Calculated properties

We ran r2SCAN50 on InGa5As3Sb3 (P3m1, no. 156) and found that its calculated direct gap Eg,dir is 2.370 eV.
We ran r2SCAN on Ba2ZrHfO6 (P4/mmm, no. 123) and found that its calculated direct gap Eg,dir is 4.053 eV.
When ordered In0.25Al0.75As (P3m1, no. 156) is calculated with HSE06, the calculated direct gap Eg,dir is 1.802 eV.
We ran LDA on ZnPSe2S (P-1, no. 2) and found that its calculated direct gap Eg,dir is 1.556 eV.
When Al3PSb2 (P3m1, no. 156) (+1.6% uniaxial deformation along [0001]) is calculated with PBEsol, the calculated direct gap Eg,dir is 0.201 eV.
When Mg2PbSiP4 (I-4) is calculated with HSE06, the calculated direct gap Eg,dir is 2.041 eV.
We ran HSE06 on KLa2NbO6 (C2/m, no. 12) (under biaxial strain of +1.5% in the (010) plane) and found that its calculated direct gap Eg,dir is 5.271 eV, its E_strained − E_unstrained is 4.108 meV atom⁻¹ and its half-trace of the in-plane stress tensor (compression negative) is 2.685 GPa.
We ran M11-L on ordered Ga0.75Al0.25N (R3m, no. 160) (+1.6% uniaxial deformation along [11-20]) and found that its calculated direct gap Eg,dir is 2.521 eV. In experiments on Ga0.75Al0.25N (alloy, P63mc), the band gap is 3.95 eV (film, 106 nm, 300 K, spectroscopic ellipsometry).
When AuGaSe2 (I-42d) (on the lattice of AgGaSe2) is calculated with HSE06, the calculated direct gap Eg,dir is 0.195 eV.
When Ba3O2S (P-3m1, no. 164) is calculated with TASK, the calculated direct gap Eg,dir is 3.497 eV.
When Na2GeMoN4 (I-4, no. 82) is calculated with M06, the calculated direct gap Eg,dir is 3.970 eV.
We ran r2SCANh on ZnHfN2 (R-3m, no. 166) and found that its calculated direct gap Eg,dir is 3.782 eV.
We ran CAM-B3LYP on Al2PSb (R3m) and found that its calculated direct gap Eg,dir is 3.693 eV.
When CsRb2MgBr5 (Immm, no. 71) (under biaxial strain of -1.5% in the (100) plane) is calculated with PBEsol+D3(BJ), the calculated direct gap Eg,dir is 3.759 eV.
We ran GW (G0W0 from HSE06) on TiRhAs (F-43m, no. 216) (+1% uniaxial deformation along [111]) and found that its calculated direct gap Eg,dir is 2.158 eV.
When Al3NPAs (P3m1, no. 156) (P = 16 GPa) is calculated with HSE06, the calculated direct gap Eg,dir is 0.263 eV.